{"compound": "GeTiO4", "space_group": "Cmmm, no. 65", "system": "in the GeSiO4 lattice", "method": "PBEsol", "theoretical smallest direct gap [eV]": 1.477}
{"compound": "ZrO2", "space_group": "I41/amd", "system": "on the lattice of TiO2", "method": "PBE", "mean distance to the nearest neighbour [Å]": 1.939, "mean distance from the Zr site to its 6 nearest neighbours [Å]": 1.975}
{"compound": "TiNiGePb", "space_group": "Pmn21", "method": "PET-OMat-S (machine-learned potential)", "formation energy [eV/atom]": -0.21}
{"compound": "Ni2FeMn", "space_group": "Pmmm, no. 47", "system": "-3.6% equibiaxial strain in (001)", "method": "MEAM (force field)", "energy relative to the unstrained cell [meV/atom]": 29.25, "mean in-plane stress, positive in tension [GPa]": -11.42}
{"compound": "CoBaPO5", "space_group": "C2, no. 5", "method": "PBE+U", "volume [Å³/atom]": 14.9}
{"compound": "wurtzite GaP", "space_group": "P63mc", "system": "+0.8% uniaxial strain along [11-20]", "method": "PBEsol", "lattice constant a [Å]": 3.832, "lattice constant c [Å]": 6.308, "density [g/cm³]": 4.149, "mean distance to the nearest neighbour [Å]": 2.351, "shortest distance from P to its first shell of neighbours [Å]": 2.351, "longest distance from P to its first shell of neighbours [Å]": 2.362, "expt.": "GaP (P63mc): a = 3.842, c = 6.335 Å (nanostructure, synchrotron X-ray diffraction); unstrained GaP (cubic, F-43m): density = 4.138 g/cm³ (300 K)"}
{"compound": "TiZrPt2S8", "system": "two-dimensional (2D) nanosheet, in the Hf2ZrTiS8 lattice", "method": "PBEsol", "remark": "doubtful", "mean electron effective mass [m_e]": 0.83}
{"compound": "germanium monotelluride", "space_group": "P63/mmc, no. 194", "method": "rVV10", "volume [Å³/atom]": 28.9, "expt.": "GeTe (Fm-3m): volume = 27.16 Å³/atom (diffraction)"}
{"compound": "Fe4Sr4O11", "space_group": "Cmmm, no. 65", "method": "r²SCAN", "volume [Å³/atom]": 12.1, "expt.": "volume = 12.17 Å³/atom (diffraction)"}
{"compound": "delta2-molybdenum mononitride", "system": "+1.5% [11-20] uniaxial strain", "method": "PET-OMat-S (machine-learned potential)", "volume [Å³/atom]": 10.1, "expt.": "unstrained MoN (P63mc): volume = 10.01 Å³/atom (diffraction)"}
{"compound": "ordered Ta0.75Nb0.25N", "space_group": "C2, no. 5", "method": "LDA", "theoretical band gap [eV]": 0.45}
{"compound": "Ag2Na3", "space_group": "P4/mmm, no. 123", "system": "at p = 4 GPa", "method": "PBEsol", "volume [Å³/atom]": 20.5}